First-principles data

When In3S (space group R-3m) is calculated with r²SCAN+rVV10, the energy of formation is -0.29 eV/atom.
When ReCoBe(112) (space group Imma) is calculated with r²SCAN, the work function is 4.75 eV.
We ran HSE on BaSeF (space group Cmce) and found that its calculated least direct gap is 2.62 eV.
When Ruddlesden-Popper Sr3Fe2O6 is calculated with HSE, the calculated band gap is 3.32 eV.
When LiCl (space group P63mc) is calculated with r²SCAN+rVV10, the net moment is 0.00 μB/atom.
We ran r²SCAN+rVV10 on 1T-VS2 (remark: the magnetic order is undecided) and found that its largest atomic moment is 1.04 μB, its magnetisation is 0.22 T, its size of the spin polarisation at Fermi level is 63 % and its lead of parallel spins over the best other order is 3 meV per magnetic atom.
When V3SiN (space group Cmcm) is calculated with r²SCAN, the bulk modulus is 237 GPa.
We ran r²SCAN on Sr4As2O (space group I4/mmm) and found that its net moment is 0.00 μB/atom.
When the (011) surface of AsCl3 (space group P212121) is calculated with r²SCAN+rVV10, the surface energy is 0.11 J/m2.
We ran r²SCAN on Ti2Ta3W(010) (space group P-1) and found that its work function is 3.66 eV.
We ran r²SCAN+rVV10 on Sb8Te9 (space group R-3m) and found that its bulk modulus is 33 GPa.
When FeCuAl (space group P4/nmm) is calculated with r²SCAN, the energy of formation is -0.20 eV/atom.
We ran evGW0 on C6ON4 (space group P2_1/c) and found that its calculated band gap is 8.61 eV.
We ran HSE on BaCuSF (space group P4/nmm) and found that its calculated band gap is 2.76 eV. Experiment gives it a band gap of 3.2 eV (optical measurement).
We ran r²SCAN on Ra3CrS5 (space group P63/mcm) and found that its net moment is 0.00 μB/atom.
We ran r²SCAN+DMFT at 600 K with a fixed double counting, paramagnetic on Mn2Fe3Al4 (space group P-3m1) and found that its paramagnet's gap by DMFT is 0.0 eV, its largest instantaneous local moment along one axis by DMFT is 2.59 μB and its paramagnet's largest lasting local moment along one axis by DMFT is 1.98 μB.